[GGA-PBEsol] L10 PtMn: volume = 13.9 Å³ per atom; vs experiment: volume = 13.79 Å³/atom (diffraction)
[GW (G0W0@PBEsol)] CsRbLi2Hg2S4 (space group Cmm2): computed smallest direct gap = 4.041 eV
[HSE12s] Mg2TiGeSe6 (space group No. 146): volume = 22.3 Å³ per atom
[HSE] ordered Mg0.5Cd0.5CuO2 (space group No. 160) (remark: doubtful: the run may have ended in a false, metastable or unconverged electronic or spin state): density of states within about 0.2 eV of the Fermi level = 0.130 states/eV per atom, spin polarisation near the Fermi level = -100 %
[GGA-PBEsol] chalcopyrite zinc silicon arsenide, at 1 GPa: volume = 21.0 Å³ per atom
[HSE] SrInSn4 intermetallic (space group No. 12): density of states within about 0.4 eV of the Fermi level = 0.356 states/eV per atom
[PET-OMat-S (machine-learned potential)] ordered Mg0.25Hg0.5Zn0.25Se0.25Te0.75 (space group No. 8): shear modulus (Hill average) = 15.17 GPa, Young's modulus (Hill average) = 40.00 GPa, highest zone-centre vibration of the computed cell = 277.4 cm⁻¹, energy of mixing from Mg3ZnSeTe3 and Hg3ZnSeTe3 in the Cm structure = 0.295 meV/atom, Poisson's ratio (Hill average) = 0.319, longitudinal speed of sound in a polycrystal = 3.066 km/s
[HSE] calcite LuBO3 (space group R-3c) (remark: doubtful: it includes the strain energy of another functional's geometry): formation energy = -3.24 eV per atom